Calculated properties

optB88-vdW predicts that ZnAuHf4 (space group #12) has an electronic DOS in a window of about ±0.4 eV centered on the Fermi energy of 0.587 states/eV per atom.

HSE06@PBE predicts that an ultrathin sheet of α-SnSe (space group #62) (thickness 1 layer) has a theoretical energy band gap of 1.29 eV. When SnSe (alpha phase monolayer, staggered black-phosphorus type, Pnma) is measured, the band gap is 2.12 eV (monolayer, film, 4.2 K, scanning tunneling spectroscopy).

PBEsol predicts that a neutral O vacancy (site 5 of 9) in La5YO9 (space group Cm) (30-atom cell) has a theoretical max. energy gap near EF of 3.036 eV and a theoretical HOMO-LUMO energy gap ΔEHL of 0.383 eV.

PET-OMat-S (machine-learned potential) predicts that the (110) surface of Ti4CN3 (space group P4/mmm) (8.5 Å film) has a specific surface energy of 1.16 J m⁻².

LDA gives As on the N site in Ga3NP2 (space group #156) (site fraction 1/4) a ΔE_sub of -0.49 eV.

PBE gives a GeSiO4(110) slab (space group #20) (d_slab = 15.2 Å) a VBM depth below vacuum of 8.23 eV.

PBE predicts that a face-centered cubic Ag(001) slab (d_slab = 10.1 Å) has an electronic DOS in a window of about ±0.2 eV centered on the Fermi energy of 0.254 states/eV per atom.

MACE-MPA-0 (machine-learned potential) gives the (010) surface of CuGaSeTe (space group Cc) (8.3 Å film) a specific surface energy of 0.31 J m⁻².

PBEsol predicts that CdZnMgO3 (space group #8) has a ΔEf of -1.73 eV/atom.

PBE predicts that an In2NP(100) slab (space group #31) (d_slab = 7.6 Å) has a VBM depth below vacuum of 5.25 eV.

r²SCAN gives CdPbCs2Cl6 (space group #123) an average volume per atom of 32.9 Å^3/atom.

r2SCAN+rVV10 predicts that a Co3B(001) slab (space group #62) (d_slab = 10.9 Å) has a theoretical energy band gap of 0.00 eV. In experiments on bulk Co3B (Pnma), the band gap is 0 eV (a metal, no gap).

r²SCAN gives sulvanite-type TaCu3S4 (space group #215) a mean clamped-ion dielectric constant of 5.817, a zero-frequency electronic refractive index (directional average) of 2.412 and an optical anisotropy Δn (ne − no) of 0.000. Experimentally, TaCu3S4 (P-43m) has a refractive index of 2.45 (film, at 477 nm, optical interference fringes).

LDA predicts that body-centered cubic W has an electronic DOS in a window of about ±0.2 eV centered on the Fermi energy of 0.486 states/eV per atom and an average Fermi velocity of 8.100 10⁵ m/s.

PBEsol gives a cubic SnTe(001) slab (d_slab = 12.6 Å) (remark: doubtful: the k-points may have missed a band edge, or a crossing of bands) a theoretical direct gap Eg,dir of 0.611 eV. Measurements on bulk SnTe (NaCl type, Fm-3m) find a band gap of 0.18 eV (at L).

PET-OMat-S (machine-learned potential) predicts that CrGe2Se2S (space group #71) has an average volume per atom of 20.7 Å^3/atom.

PET-MAD-S 1.6 (machine-learned potential) predicts that a neutral W vacancy defect in W2TaSi6 (space group #69) (27-atom cell, chemical potentials of the pure elements) has an E_form of 3.92 eV.

AM05 predicts that MgO (space group P42/mnm) (remark: doubtful: it includes the strain energy of another functional's geometry) has a ΔEf of -2.56 eV/atom. In the lab, MgO (periclase, Fm-3m) shows a formation enthalpy of -143.84 kcal/mol, or -3.1188 eV/atom.

PBEsol gives TiBiRu2O6 (space group R3) an average volume per atom of 11.5 Å^3/atom.

PBE+D3(BJ) gives NbWS2Se2 (space group Cm) a ΔEf of -0.88 eV/atom.

r²SCAN predicts that Nb on the Hf site in TiHfC2 (space group #166) (14.3% Nb doping) has an electronic DOS in a window of about ±0.4 eV centered on the Fermi energy of 0.148 states/eV per atom.

MACE-MPA-0+D3(BJ) (machine-learned potential) gives Si3Ge3N8 (space group Pm) an enthalpy of mixing ΔH_mix from the P63/m end members Ge3N4 and Si3N4 of 9.915 meV/atom.

PBEsol predicts that Ga on the Si site in TiGeSi (space group #22) (site fraction 1/12) has a ΔE_sub of 0.41 eV.

PBEsol gives a neutral Al vacancy defect (next to 11 Al, 2 Cu and 2 Pt) in Al8Cu3Pt (space group #21) (36-site supercell) an average outward displacement of the defect's nearest neighbors of -0.021 Å and a max. displacement of host atoms of 0.115 Å.

PET-OMAD-S+D3(BJ) (machine-learned potential) gives ScGaN2 (space group P3m1) an average volume per atom of 12.5 Å^3/atom.

PBEsol gives SnSiGeO6 (space group #1) a conduction-band effective mass of 0.46 m0.

r2SCAN+D3(BJ) predicts that an ultrathin sheet of InScSe3 (space group #156) (layer count 3) (remark: doubtful: the k-mesh, or the interpolation on it, may be too coarse) has a workfunction of 3.43 eV.

PBE gives a neutral Pt vacancy defect in PtCdF6 (space group #148) (32-atom cell, chemical potentials of the pure elements) an E_form of 9.44 eV.

PBE0@PBE predicts that NaK5Sb2 (space group #156) has a theoretical energy band gap of 1.43 eV.

PBE predicts that Al6AsP2Sb3 (space group #8) has a bulk modulus of 60 GPa.

PBEsol gives an AlLaH6(11-20) slab (space group #166) (d_slab = 9.7 Å) a specific surface energy of 0.56 J m⁻².

PBE gives a neutral Cr vacancy defect in zincochromite (Cr2ZnO4) (28-atom cell, chemical potentials of the pure elements) (remark: not the ground state; doubtful: it includes the strain energy of another functional's geometry) an E_form of 4.14 eV.